Q: What does r2SCAN give for La2Ni5B4 (space group #12)?
A: The volumetric mass density is 7.34 g/cm3, the E_compound − E_competing phases is 3 meV per atom, the cohesive energy is 5.56 eV/atom and the electronic DOS g(EF) is 0.42 per eV per atom.

Task: estimate the PBE result for K2LiInSb2 (space group #115).
Answer: volumetric mass density 3.81 g/cm3, E_compound − E_competing phases -51 meV per atom, cohesive energy 2.35 eV/atom and electronic DOS g(EF) 0.02 per eV per atom

Task: estimate the r2SCAN result for PtInGa (space group P4/nmm).
Answer: heat of formation -0.6 eV/atom

Task: estimate the HSE06 result for BeCO3 (beryllium carbonate) (space group #28).
Answer: calculated VBM–CBM gap 7.9 eV

Task: estimate the r2SCAN result for LaCuS2 (space group #14).
Answer: mean atomic volume 21 Å3/atom
When LaCuS2 (P21/c) is measured, the volume is 20.86 Å³/atom (diffraction).

Q: What does r2SCAN+U give for CsBiFe2O5 (space group #13)?
A: The mean atomic volume is 16 Å3/atom.

Q: What does r2SCAN+U+rVV10 give for MnCO3·2H2O (space group #15)?
A: The volumetric mass density is 2.72 g/cm3 and the E_compound − E_competing phases is 24 meV per atom.

Task: estimate the r2SCAN result for Ta7Ni7B2P5 (space group #38).
Answer: mean atomic volume 12 Å3/atom

Task: estimate the r2SCAN result for YBiThO6 (space group P1).
Answer: calculated VBM–CBM gap 0.8 eV

Q: What does r2SCAN+U give for LiAuCr2O4 (space group #8)?
A: The heat of formation is -2.0 eV/atom.

Task: estimate the r2SCAN result for Sr4Zn3F14 (space group P-62m).
Answer: volumetric mass density 4.79 g/cm3, E_compound − E_competing phases 6 meV per atom and cohesive energy 4.67 eV/atom

Q: What does HSE06 give for Bi2ZnTiO6 (bismuth zinc titanate) (space group #146)?
A: The calculated VBM–CBM gap is 4.2 eV.

Task: estimate the r2SCAN+rVV10 result for CsRb4F5 (space group #166).
Answer: volumetric mass density 4.18 g/cm3, E_compound − E_competing phases 3 meV per atom and cohesive energy 3.77 eV/atom

Task: estimate the PBE result for Rb4ZnO3 (space group #15).
Answer: net spin moment 0.0 μ_B/atom

Task: estimate the r2SCAN result for NaLiCa2F6 (space group #146).
Answer: mean atomic volume 13 Å3/atom

Q: What does r2SCAN+U give for LiCaFeF6 (space group #149)?
A: The heat of formation is -3.3 eV/atom.